First-principles data

Ag₂CdSnSSe₃ (Cm, monoclinic) by DFT (LDA) (remark: doubtful: it includes the strain energy of another functional's geometry) -> energy of formation -0.3 eV per atom
CdMnSn (P4/nmm, tetragonal) by PBEsol+DMFT (remark: not the ground state) -> largest lasting moment of a d shell in the paramagnet 3.424 μB, largest instantaneous moment of a d shell 3.579 μB
Cu2InGaSe4 (I-4) by DFT-HSE06 (remark: doubtful: it includes the strain energy of another functional's geometry) -> energy of formation -0.6 eV per atom
Gd3ScO (Pm-3m), -1.2% biaxial strain in the (001) plane by MACE-MPA-0 (machine-learned potential) (remark: not the ground state) -> volume 23 Å³ per atom
ZrTiCu (I4mm) by PBEsol+DMFT -> largest lasting moment of a d shell in the paramagnet 0.112 μB, largest instantaneous moment of a d shell 1.655 μB, mass enhancement of the quasiparticles 1.092
BaRhIrSn2 (I-4m2) by SG4 -> elastic constant C33 100.4 GPa, elastic constant C44 46.90 GPa, Poisson's ratio (Hill average) 0.278, longitudinal speed of sound in a polycrystal 3.772 km/s, transverse speed of sound in a polycrystal 2.091 km/s, elastic Debye temperature 243.0 K
lanthanum indate (P6₃/mmc, hexagonal) by SevenNet-0 (machine-learned potential) -> energy of formation -2.6 eV per atom
CaCu₂GeS₄ (I222, orthorhombic) by evGW0@r2SCAN -> calculated band gap 2.3 eV
Mg₂SiGe₂ (Cm, monoclinic) by DFT-r2SCAN -> bulk modulus 55 GPa
Y2InBiO7 (Ama2) by DFT-PBEsol -> bulk modulus 152 GPa
Y5C (R-3m) by HISS -> calculated band gap 0.0 eV
RuCu₄ (R-3m, rhombohedral) by MACE-MPA-0 (machine-learned potential) (remark: without LO-TO splitting) -> top optical phonon 232 cm⁻¹
AlN (R3m), at 2.5 GPa by DFT-r2SCAN (remark: without LO-TO splitting) -> top optical phonon 886 cm⁻¹ [experiment: AlN (F-43m): highest zone-centre phonon = 646 cm⁻¹ (film, infrared spectroscopic ellipsometry)]
ordered SrLuCuSe₁.₅S₁.₅ (Cm, monoclinic), -1.5% strain applied along the [010] axis by HSE03+SOC -> calculated smallest direct gap 1.959 eV
BeAl₂SiP₄ (I-42m, tetragonal) by PET-OMat-S (machine-learned potential) -> shear modulus (Hill average) 56.70 GPa, Young's modulus (Hill average) 139.2 GPa, elastic constant C11 136.1 GPa, elastic constant C12 56.00 GPa, elastic constant C13 59.20 GPa, elastic constant C33 145.7 GPa
half-Heusler NaZnSb (F-43m) by DFT (LDA) (remark: without LO-TO splitting) -> top optical phonon 200 cm⁻¹
ScPS2 (Cm) by rev-vdW-DF2 -> mean electron mass 0.49 electron masses
Ce₃Ni₂O₆ (I4/mmm, tetragonal) by DFT-r2SCAN -> calculated band gap 0.0 eV
Li2CdSnBr6 (R3) by GW (G0W0@r2SCAN) -> calculated band gap 4.1 eV
RhPdAg₄ (Pmmm, orthorhombic) by SevenNet-0 (machine-learned potential) (remark: without LO-TO splitting) -> top optical phonon 181 cm⁻¹
ordered In₀.₅Al₀.₅Bi (R3m, rhombohedral) by DFT-PBEsol (remark: without LO-TO splitting) -> top optical phonon 279 cm⁻¹
VZrS₃Te (P3m1, trigonal) by rVV10 (remark: without LO-TO splitting) -> top optical phonon 339 cm⁻¹
rubidium tellurite (P321, trigonal), -0.75% equibiaxial strain in (0001) by DFT-PBEsol -> calculated band gap 3.5 eV
Ag₂PbI₄ (C2/m, monoclinic) by DFT-PBEsol -> calculated band gap 2.1 eV